Calculated properties

Compound & Space group & Functional & Result & measured \\
\hline
CaSeO$_2$ & P1, No. 1 & optB86b-vdW & net magnetic moment μ 0.00 μB/atom & - \\
LuLiO$_2$ & I4$_1$/amd, No. 141 & r2SCAN, of the electrons alone & refractive index 1.910; birefringence magnitude 0.016 & - \\
TcTi$_2$B$_2$ & P4/mbm, No. 127 & r2SCAN with the coupling to phonons & electronic specific heat coefficient γ calculated with r2SCAN 3.05 mJ/(mol K²) & - \\
ordered Zr$_{0.5}$Ti$_{0.5}$O$_2$ & P2/c, No. 13 & HSE06 & computed lowest direct bandgap 5.09 eV & Zr0.5Ti0.5O2 (alloy, Pbcn): band gap 3.65 eV (diffuse reflectance at room temperature) \\
MgGeO$_3$ & R$\bar{3}$c, No. 167 & HSE06 & net magnetic moment μ 0.00 μB/atom & - \\
Pd$_6$NbLi & P4/mmm, No. 123 & r²SCAN & ΔH$_f$ -0.39 eV per atom & - \\
BeBaP & P$\bar{6}$m2, No. 187 & PBEsol & mass per unit volume 4.75 g/cc; total density of states (TDOS) at E$_F$ 0.69 per eV per atom & - \\
NbOBrCl & C2, No. 5 & r2SCAN+rVV10, at 0 K, by one route & spontaneous polarization P$_s$ 22.6 μC cm⁻² & - \\
Ga$_8$AuCu & Cmmm, No. 65 & r²SCAN & solar absorptance of a flat surface 21 %; LSPR quality factor −ε′/ε″ (λ = 633 nm) 0.93; optical reflectance for 633 nm light 78 %; visible light transmittance of a film 10 nm thick 13 %; absolute reflectance anisotropy between polarizations at 633 nm 1 points; ⟨ε$_2$^inter⟩ (λ = 800–2500 nm) 60.3 & - \\
IrLaGe & P$\bar{6}$m2, No. 187 & r2SCAN with spin-orbit coupling & mean spin-splitting energy ⟨ΔE⟩ at E$_F$ (r²SCAN) 181 meV & - \\
CuPH & P4/nmm, No. 129 & PBEsol & ΔH$_f$ 0.05 eV per atom & - \\
ZrPb$_3$O$_6$ & R3, No. 146 & r²SCAN & net magnetic moment μ 0.00 μB/atom & - \\